DFT results

1. scandium orthoaluminate in R3c, no. 161, under 5 GPa pressure: LDA volume 9.2 Å³/atom [experimental value: ScAlO3 (Pnma) at ambient pressure: volume 9.30 Å³/atom (diffraction)]
2. ZrHf$_3$C$_4$ in R$\bar{3}$m, no. 166, uniaxial [0001] strain of -1.5%: PBEsol density of states within about 0.2 eV of the Fermi level 0.142 states/eV per atom
3. Ge3Si in Pmn21, +1.5% uniaxial strain along [001], other dimensions held: PBEsol calculated band gap 0.00 eV
4. Sn$_4$PbSe$_5$ in I4/mmm, no. 139: PBEsol formation energy -0.47 eV/atom
5. Nb$_2$VCN$_2$ in P3m1, no. 156, same cell size and shape as TiNb$_2$CN$_2$: r2SCAN mean distance to the nearest neighbour 2.160 Å, mean distance from the V site to its 6 nearest neighbours 2.145 Å
6. HfSc$_2$CaO$_6$ in P4/mmm, no. 123: PBE formation energy -2.78 eV/atom
7. chalcopyrite zinc germanium diarsenide: r2SCAN elastic constant C33 111.4 GPa, elastic constant C44 57.81 GPa, Poisson's ratio (Hill average) 0.240, longitudinal speed of sound in a polycrystal 4.955 km/s, transverse speed of sound in a polycrystal 2.897 km/s, elastic Debye temperature 339.0 K [experimental value: transverse speed of sound 2.73 km/s, Debye temperature 263 K (from elastic constants)]
8. cubic niobium mononitride: revPBE (remark: doubtful: it includes the strain energy of another functional's geometry) energy relative to the WC type structure 180.9 meV/atom
9. Zr$_2$SrBaO$_6$ in P4/mmm, no. 123: SevenNet-0 (machine-learned potential) volume 15.1 Å³/atom
10. Al$_3$GaMg$_2$O$_8$ in C2/m, no. 12, ε$_{biax}$ = -2.4% in the (100) plane: LDA calculated smallest direct gap 3.807 eV
11. Ni$_2$IrFe in Pmm2, no. 25, uniaxial [010] strain of +0.5%: PBE magnetic moment 1.05 μB/atom
12. Au$_3$Y$_3$Sb$_4$ in I$\bar{4}$3d, no. 220, ε$_{biax}$ = -2.4% in the (001) plane: r2SCAN electron effective mass 0.26 m_e
13. In$_2$Ba$_3$O$_6$ in I4/mmm, no. 139, ε$_{biax}$ = -2.4% in the (100) plane: PBEsol energy relative to the unstrained cell 8.614 meV/atom, mean in-plane stress, positive in tension -3.415 GPa
14. Cd$_4$TeS$_3$ in P$\bar{4}$3m, no. 215, uniaxial [111] strain of +2.4%: r2SCAN lowest optical phonon at the zone centre (negative if imaginary) 47.37 cm⁻¹
15. V3Mn3Sn2 in Pm, at 2.5 GPa: AM05 magnetic moment 0.44 μB/atom
16. PdIrMn$_2$ in P4/mmm, no. 123: PBE (remark: not the ground state) magnetic moment 2.18 μB/atom
17. Pb$_3$S$_2$Se in P$\bar{3}$m1, no. 164, uniaxial [0001] strain of +0.75%: PBEsol (remark: without LO-TO splitting) highest zone-center phonon 228 cm-1
18. GaInSe$_2$, 2D sheet, +0.8% in-plane uniaxial strain perpendicular to the shortest lattice vector: PBE energy relative to the unstrained cell 0.281 meV/atom, uniaxial stress, positive in tension 0.429 N/m
19. ZnMnMgN$_3$ in Cc, no. 9, +2.4% biaxial strain parallel to (100), zero out-of-plane strain: PBE mean distance to the nearest neighbour 1.884 Å, shortest distance from Mg to its first shell of neighbours 2.112 Å, longest distance from Mg to its first shell of neighbours 2.162 Å
20. ZrTaCN in P4/mmm, no. 123: PET-OMat-S (machine-learned potential) lowest optical phonon at the zone centre (negative if imaginary) 171.9 cm⁻¹
21. AlGaBAs$_3$ in P3m1, no. 156, ε$_{biax}$ = -0.8% in the (0001) plane: GW (G0W0@PBE) calculated band gap 0.81 eV
22. AgCo in Pm$\bar{3}$m, no. 221: r2SCAN density of states within about 0.2 eV of the Fermi level 1.149 states/eV per atom, mean Fermi velocity 3.438 10⁵ m/s, spin polarisation near the Fermi level -75.39 %, largest spin moment on one atom 2.047 μB
23. TaSiC$_2$ in P$\bar{4}$m2, no. 115, same cell size and shape as VSiC$_2$: LDA density of states at the Fermi level 0.487 states/eV per atom, mean Fermi velocity 4.387 10⁵ m/s
24. Ca$_4$PI$_5$ in I4/mmm, no. 139: PBE+D3(BJ) formation energy -1.69 eV/atom